Simulation summary

Crystal	Symmetry	Case	Method	Remark	Result	experiment
GaInSb$_2$	#115	germanium-on-indium substitution (Ge$_{\mathrm{In}}$), dopant: Ge, 12.5%	r²SCAN	-	lattice constant a 4.520 Å; lattice constant c 12.52 Å; mean distance from the doped site to its 4 nearest neighbours 2.706 Å; change in volume per atom 0.002 %	-
CLi$_2$O$_3$	#12	-	PBE+D4	-	volume 9.1 Å³ per atom	CLi2O3 (C2/c): volume 9.74 Å³/atom (diffraction)
GaAlAsSb	Cm	(010) surface, 4.2 Å film	r²SCAN	doubtful: it includes the strain energy of another functional's geometry	surface energy 0.50 J/m²	-
trigonal Pt2 S1 Se1 Te2(112̄0) surface	P3m1	5.8 Å film	PBEsol	-	mean distance to the nearest neighbour 2.470 Å; distance between the film's outermost nuclei 3.728 Å; shortest distance between two atoms 2.310 Å	-
BaF$_4$Sr	#129	(100) slab, film thickness 6.3 Å	r²SCAN	-	mean distance to the nearest neighbour 2.520 Å; distance between the film's outermost nuclei 4.284 Å; shortest distance between two atoms 2.411 Å	-
Fe	#225	(111) slab, film thickness 17.7 Å	MACE-MPA-0 (machine-learned potential)	-	surface energy 2.41 J/m²	Fe (δ, Im-3m): mean surface energy 2.08 J/m² (solid at melting point)
MgTe$_3$Zn$_2$	#156	-	HSE06	-	calculated smallest direct gap 2.099 eV	-
hexagonal close-packed Ni	-	(10$\bar{1}$0) slab, film thickness 4.3 Å	PBE	-	magnetic moment 0.72 μB per atom	-
GeSiW	#65	(010) slab, film thickness 8.1 Å	r²SCAN	doubtful: it includes the strain energy of another functional's geometry	surface energy 1.86 J/m²	-
Ga$_2$In$_4$S$_3$Se$_3$	-	sheet	PBE+D3	doubtful: it includes the strain energy of another functional's geometry	energy of mixing from In2GaSe3 and In2GaS3 as such sheets 5.184 meV/atom	-
SiGe5N8	I-4	-	r²SCAN	-	shear modulus (Hill average) 119.3 GPa; Young's modulus (Hill average) 303.0 GPa; highest zone-centre vibration of the computed cell 886.6 cm⁻¹; energy of mixing from Ge3N4 and Si3N4 in the I-43d structure 3.430 meV/atom; Poisson's ratio (Hill average) 0.270; Vickers hardness (empirical estimate) 18.02 GPa	-
BaCu$_2$Se$_2$	#139	chlorine-on-selenium substitution (Cl$_{\mathrm{Se}}$), sublattice concentration 1/10	PBE	-	mean distance from the doped site to its 4 nearest neighbours 3.242 Å; change in volume per atom 4.310 %	-
Ta3Nb2	C2/m	(001) surface, 5.1 Å film	LDA	-	mean distance to the nearest neighbour 2.686 Å; distance between the film's outermost nuclei 3.650 Å; shortest distance between two atoms 2.679 Å	-
Ge7Si	Amm2	-	PBEsol	-	calculated gap between filled and empty levels 0.130 eV	-
rock-salt MgS	-	-	PBE	-	calculated widest gap near the Fermi level 2.755 eV; calculated gap between filled and empty levels 2.755 eV	-
O$_4$SiSn	#65	neutral antisite silicon on the tin sublattice (Si$_{\mathrm{Sn}}$), calculated in a cell of 24 atoms	PBE0@PBE	-	calculated widest gap near the Fermi level 4.658 eV; calculated gap between filled and empty levels 4.658 eV	-
ScInN2	P3m1	-	PBE0	-	calculated widest gap near the Fermi level 3.117 eV; calculated gap between filled and empty levels 3.117 eV	-
CoNi	#227	-	r²SCAN	-	magnetic moment 1.26 μB per atom	CoNi (Fm-3m): saturation moment per atom 1.2 μB (extrapolated to 0 K and infinite field, magnetic induction)
Sr2MnO4	I4/mmm	neutral Cu interstitial, 28-atom cell	PBE	-	largest shift of a host atom 0.247 Å	-
zinc-blende CdSe	F-43m	(110) surface, 6.5 Å film	PBE0@PBE	-	ionization energy 6.56 eV	CdSe (wurtzite, P63mc): ionisation energy 6.62 eV ((110) face, photothreshold)
LiNbS$_3$	#148	-	PBEsol	-	lattice constant a 6.146 Å; lattice constant c 17.32 Å	-
rutile TiO2	P42/mnm	(110) surface, 6.4 Å film	LDA	-	electron affinity 5.39 eV	TiO2 (rutile, P42/mnm): electron affinity 4 eV
In3W	Fm-3m	-	PET-MAD-S 1.6 (machine-learned potential)	doubtful: the cell and its end members may not have kept one structure	energy of mixing from W and In in the Im-3m structure 848.5 meV/atom	-
HfN$_4$Si$_2$	#9	-	PBE	-	density 6.321 g/cm³; mean distance to the nearest neighbour 1.769 Å; lattice constant a 6.270 Å; lattice constant b 9.691 Å; lattice constant c 5.725 Å; β of the conventional cell 118.6 °	-
GaN$_3$Sc$_2$	#164	(10$\bar{1}$0) slab, film thickness 8.2 Å	LDA	-	electron affinity 3.84 eV	-
Ga$_2$SeTe	#160	sheet, thickness of 3 layers	HSE06@PBE	doubtful	electron affinity 3.62 eV	-
BaMoO$_8$PbW	#82	-	PET-OMAD-S (machine-learned potential)	-	elastic Debye temperature 239.8 K	-
In2PAs	R3m	(11-20) surface, 4.3 Å film	PBE	-	mean distance to the nearest neighbour 2.549 Å; distance between the film's outermost nuclei 2.834 Å; shortest distance between two atoms 2.513 Å	-
AgBaGeLiSe$_4$	#82	neutral lithium vacancy (V$_{\mathrm{Li}}$), calculated in a cell of 32 atoms	r²SCAN	-	mean outward shift of the defect site's first shell of neighbours 0.033 Å; largest shift of a host atom 0.286 Å	-
As$_3$In$_5$Sb$_2$	#119	(100) slab, film thickness 8.9 Å	r²SCAN	-	calculated smallest direct gap 0.884 eV	InAs0.6Sb0.4 (random alloy without CuPt ordering, F-43m): band gap 0.12 eV (film, 13 K, photoluminescence)
Ga2Al2GeO8	C2/m	N substituting for O (next to 1 Ga and 2 Ge), 1 in 16	r²SCAN	-	net spin moment of the cell 1 μB; largest spin moment on one atom 0.643 μB	-
HfPd$_{12}$Th$_3$	#164	-	r²SCAN	-	density of states within about 0.4 eV of the Fermi level 0.214 states/eV per atom	-